Computed values

Task: estimate the OFR2 result for CuAl2-type FeGe₂.
Answer: net moment 0.00 μB per atom

Task: estimate the r2SCAN+U result for Cu₂FeGa₃O₈ (No. 12).
Answer: computed least direct gap 1.96 eV

Q: What does r2SCAN give for TiRu3B2 (Pnma)?
A: The energy of formation is -0.51 eV per atom.

Task: estimate the HSE06+D3 result for CdTe (No. 205).
Answer: volume 30.1 Å³ per atom
Experimentally, CdTe (F-43m) has a volume of 34.01 Å³/atom (diffraction).

Q: What does r2SCAN give for Ba2Ag2WTe5 (P-1)?
A: The density is 6.48 g/cm³, the energy above competing phases is 72 meV/atom, the cohesive energy is 3.77 eV/atom and the states at Fermi level is 0.09 per eV per atom.

Task: estimate the r2SCAN+rVV10 result for TiTaBi₂ (No. 11).
Answer: largest atomic moment 0.67 μB, magnetisation 0.00 T, size of the spin polarisation at Fermi level 0.00 % and lead of parallel spins over the best other order -15 meV per magnetic atom

Task: estimate the r2SCAN result for InMo₂N₃ (No. 160).
Answer: energy of formation -0.36 eV per atom

Task: estimate the r2SCANh result for Fe₄Mo₃O₁₄ (No. 121) (remark: the magnetic order is undecided).
Answer: largest atomic moment 3.89 μB, magnetisation 0.00 T and lead of parallel spins over the best other order -151 meV per magnetic atom

Task: estimate the r2SCAN result for Hf₆Nb₂Mn₁₁ (No. 187).
Answer: bulk modulus 93 GPa

Task: estimate the r2SCAN result for CaPtH₆ (No. 166).
Answer: density 5.38 g/cm³ and cohesive energy 3.18 eV/atom

Task: estimate the r2SCAN result for SrZr₂O₅ (No. 63).
Answer: density 4.66 g/cm³, energy above competing phases 116 meV/atom and cohesive energy 6.96 eV/atom

Task: estimate the r2SCAN result for PdAl₂O₄ (No. 74).
Answer: largest atomic moment 1.24 μB, magnetisation 0.00 T and lead of parallel spins over the best other order -40 meV per magnetic atom

Q: What does r2SCAN+rVV10 give for ScInSe₃ (No. 13)?
A: The energy of formation is -1.31 eV per atom.

Q: What does a learned potential, harmonic, on a structure that the potential relaxed and DFT didn't give for CsClO₄ (No. 173)?
A: The lowest optical phonon at Γ (negative if imaginary) by a learned potential is 35 cm⁻¹, the highest phonon at Γ without the LO shift by a learned potential is 1146 cm⁻¹, the lowest phonon among the waves that double the cell (negative if imaginary) by a learned potential is 15 cm⁻¹, the most imaginary phonon (negative, or 0 if there is none) by a learned potential is 0 cm⁻¹, the top of the phonon spectrum by a learned potential is 1180 cm⁻¹ and the mean phonon frequency by a learned potential is 434 cm⁻¹.

Q: What does r2SCAN give for AcMnN₂ (No. 59)?
A: The energy of formation is -1.02 eV per atom.

Q: What does r2SCAN give for the (010) surface of KNaMoO₄ (No. 62) (remark: may be polar)?
A: The surface energy is 0.81 J/m².

Q: What does r2SCAN+rVV10 give for PF₃ (No. 19)?
A: The volume is 15.7 Å³ per atom.

Task: estimate the derived from the RPA on formation and cohesion (on r2SCAN's orbitals) result for Li₄BaTe₃ (No. 166).
Answer: heat of formation per weight by the RPA 2.000 kJ/g

Q: What does r2SCAN+rVV10 give for MgAgGa3Bi4 (P-43m)?
A: The volume is 30.6 Å³ per atom.

Q: What does PBEsol+DMFT at 600 K with a fixed double counting give for LiFe₂Pd₃Al₆ (No. 164) (double counting: fixed, bands: pbesol, kelvin: 600)?
A: The magnetic ions' share of the states at the poorer edge of the gap by DMFT, taken as 0 if there is no gap or a wide band sets it is 0.00 %.

Q: What does r2SCAN+rVV10 give for orthorhombic Ag₂SO₄ (No. 70)?
A: The computed least direct gap is 1.90 eV.

Q: What does r2SCAN give for Ba₂TcO₃ (No. 71)?
A: The density is 6.51 g/cm³, the energy above competing phases is 116 meV/atom, the cohesive energy is 5.45 eV/atom and the states at Fermi level is 0.06 per eV per atom.

Q: What does r2SCAN give for CoNi₂Zn (No. 225)?
A: The shear modulus is 49 GPa and the Young's modulus is 136 GPa.

Task: estimate the r2SCAN result for HfZr₃C₂ (No. 31).
Answer: net moment 0.00 μB per atom